First-principles data

DFT-PBEsol predicts that trigonal ordered W₀.₅Mo₀.₅N in P3̄m1 ((101̄0) biaxial strain, ε = +1%) has a unit-cell parameter c of 5.753 Å, a crystal density of 12.76 g cm⁻³, an average nearest-neighbor distance of 2.175 Å, a minimum distance from Mo to its nearest neighbors of 2.181 Å, a maximum first-shell bond length around molybdenum of 2.185 Å and a strain along the (101̄0) plane normal of -0.748 %.
DFT-PBEsol predicts that rhombohedral Li₉P₂N in R3̄m ((101̄0) biaxial strain, ε = +1.5%) has a unit-cell parameter c of 13.49 Å, a crystal density of 1.147 g cm⁻³, an average nearest-neighbor distance of 2.197 Å, a minimum distance from Li to its nearest neighbors of 1.922 Å, a maximum first-shell bond length around lithium of 2.677 Å and a strain along the (101̄0) plane normal of -0.340 %.
DFT-PBE predicts that tetragonal Al₃Ru₃Ti₂ in P4̄m2 ((100) biaxial strain, ε = -1.6%) has a unit-cell parameter c of 8.025 Å, a crystal density of 6.872 g cm⁻³, an average nearest-neighbor distance of 2.651 Å, a minimum distance from Ti to its nearest neighbors of 2.609 Å, a maximum first-shell bond length around titanium of 2.939 Å and a strain along the (100) plane normal of 2.341 %.
DFT (LDA) gives tetragonal Co₆TaTi in P4/mmm (uniaxially strained by +3.6% along [100]) a unit-cell parameter c of 6.949 Å, a crystal density of 10.91 g cm⁻³, an average nearest-neighbor distance of 2.449 Å, a minimum distance from Ti to its nearest neighbors of 2.435 Å, a maximum first-shell bond length around titanium of 2.527 Å and a strain averaged over the two transverse directions of -1.185 %.
DFT-PBE gives rhombohedral TiTaC₂ in R3̄m (uniaxially strained by +1.2% along [11̄00]) a unit-cell parameter c of 15.20 Å, a crystal density of 9.712 g cm⁻³, an average nearest-neighbor distance of 2.201 Å, a minimum distance from Ti to its nearest neighbors of 2.195 Å, a maximum first-shell bond length around titanium of 2.212 Å and a strain averaged over the two transverse directions of -0.250 %.
DFT-PBE predicts that tetragonal CoSbO₄ in I4̄m2 ((100) biaxial strain, ε = -0.8%) has a unit-cell parameter c of 9.265 Å, a crystal density of 5.735 g cm⁻³, an average nearest-neighbor distance of 1.935 Å, a minimum distance from Co to its nearest neighbors of 1.889 Å, a maximum first-shell bond length around cobalt of 1.993 Å and a strain along the (100) plane normal of 0.357 %.
DFT (r2SCAN) gives tetragonal Sn₂PbBaO₆ in P4/mmm (remark: doubtful) a unit-cell parameter c of 8.211 Å and a mean bond length between the Sn site and its 6 nearest neighbours of 2.054 Å.
PBE+D3(BJ) gives BiTaC2 in R3m (remark: doubtful) a unit-cell parameter c of 21.41 Å.
DFT-PBE gives alpha-Zr in P63/mmc (+1.5% biaxial strain in the (10-10) plane) a unit-cell parameter c of 5.251 Å, a crystal density of 6.404 g cm⁻³, an average nearest-neighbor distance of 3.203 Å, a minimum distance from Zr to its nearest neighbors of 3.203 Å, a maximum first-shell bond length around zirconium of 3.271 Å and a strain along the (101̄0) plane normal of -1.311 %. Experimentally, unstrained Zr (cph, P63/mmc) has a = 3.23, c = 5.15 Å. Experimentally, unstrained Zr (α, P63/mmc) has a density of 6.5 g/cm³.
rev-vdW-DF2 gives rhombohedral GeBiSbTe₄ in R3m (uniaxially strained by +2.4% along [11̄00]) a unit-cell parameter c of 40.96 Å, a crystal density of 6.753 g cm⁻³, an average nearest-neighbor distance of 3.025 Å, a minimum distance from Bi to its nearest neighbors of 3.092 Å, a maximum first-shell bond length around bismuth of 3.228 Å and a strain averaged over the two transverse directions of -0.762 %.
DFT-PBE gives KHgSb in P63/mmc (remark: doubtful) a unit-cell parameter c of 10.51 Å. As measured, it has a = 4.78, c = 10.22 Å (powder diffraction).
DFT-PBEsol predicts that tetragonal ordered Sc₀.₇₅In₀.₂₅N in P4/mmm (uniaxially strained by +2% along [100]) has a unit-cell parameter c of 9.034 Å, a crystal density of 5.423 g cm⁻³, an average nearest-neighbor distance of 2.223 Å, a minimum distance from N to its nearest neighbors of 2.184 Å, a maximum first-shell bond length around nitrogen of 2.333 Å and a strain averaged over the two transverse directions of -0.411 %.